DFT results

wurtzite ZnSe in P63mc was studied in DFT (LDA), where its cell volume per atom equals 21.7 Å3/atom. When it is measured, the volume is 22.39 Å³/atom (diffraction).

Within DFT (PBEsol), AgLi₂ in P6/mmm (remark: doubtful) is found to have a lowest Γ-point phonon frequency excluding acoustic modes (imaginary reported as negative) of -75.45 1/cm.

Pb3ZrTi2O9 in P-3m1 was studied in SevenNet-l3i5 (machine-learned potential), where its lowest Γ-point phonon frequency excluding acoustic modes (imaginary reported as negative) equals -132.5 1/cm.

Within DFT (PBEsol), Co3Au in Pm-3m is found to have a cell volume per atom of 12.1 Å3/atom.

SiGe in R-3m (+1% uniaxial strain along [11-20]) was studied in GFN1-xTB (tight binding), where its lowest Γ-point phonon frequency excluding acoustic modes (imaginary reported as negative) equals 69.41 1/cm.

Within DFT (r2SCAN), GaScO₃ in P6₃/mmc (+2% uniaxial strain along [0001]) is found to have a calculated minimum direct band gap of 3.528 eV.

hexagonal Ni2In in P63/mmc was studied in DFT (r2SCAN), where its cell volume per atom equals 13.7 Å3/atom. Experimentally, it has a volume of 12.97 Å³/atom (diffraction).

Within LAK, Fe3Co in Pm-3m (remark: doubtful) is found to have an electronic DOS in a window of about ±0.2 eV centered on the Fermi energy of 1.433 states/eV per atom and a mean magnitude of the group velocity on the Fermi surface of 3.252 10⁵ m/s.

Within DFT (PBE), PdLi₂P₂O₇ in Imma (+2.25% uniaxial strain along [100]) is found to have a cell volume per atom of 13.1 Å3/atom. In the lab, unstrained PdLi2P2O7 (Imma) shows a volume of 11.42 Å³/atom (diffraction).

In3AlP4 in R3m (-1% biaxial strain in the (0001) plane) was studied in DFT (PBEsol), where its lattice parameter a equals 4.043 Å, its c lattice constant equals 40.28 Å, its calculated density equals 4.328 g/cm3, its mean NN distance equals 2.462 Å, its shortest bond length from P to its first coordination sphere equals 2.357 Å and its longest center-to-vertex distance in the P coordination polyhedron equals 2.553 Å.

AsGaAl₂N₄ in Pm was studied in DFT (PBEsol), where its cell volume per atom equals 11.5 Å3/atom.

SnSiO₄ in P2 was studied in DFT (PBEsol), where its lowest Γ-point phonon frequency excluding acoustic modes (imaginary reported as negative) equals 62.21 1/cm.

Cd₂KRbF₆ in P4/mmm was studied in SevenNet-l3i5 (machine-learned potential), where its VRH shear modulus G equals 22.67 GPa, its modulus of elasticity (Hill average) equals 59.90 GPa, its single-crystal elastic constant C11 equals 106.0 GPa, its single-crystal elastic constant C12 equals 30.94 GPa, its single-crystal elastic constant C13 equals 30.60 GPa and its single-crystal elastic constant C33 equals 105.9 GPa.

Na₂O in Pn3̄m (on the lattice of Ag2O) was studied in hybrid DFT (HSE06), where its calculated minimum direct band gap equals 2.050 eV.

ZrTiS₂Se₂ in P3m1 was studied in DFT (PBE) (remark: doubtful: it includes the strain energy of another functional's geometry), where its ΔHf equals -1.33 eV per atom.

Within GW (G0W0@PBE), 2H-WSe2 in P63/mmc is found to have a calculated band gap of 1.23 eV. When WSe2 (P63/mmc) is measured, the band gap is 1.3 eV (2H, time-resolved ARPES).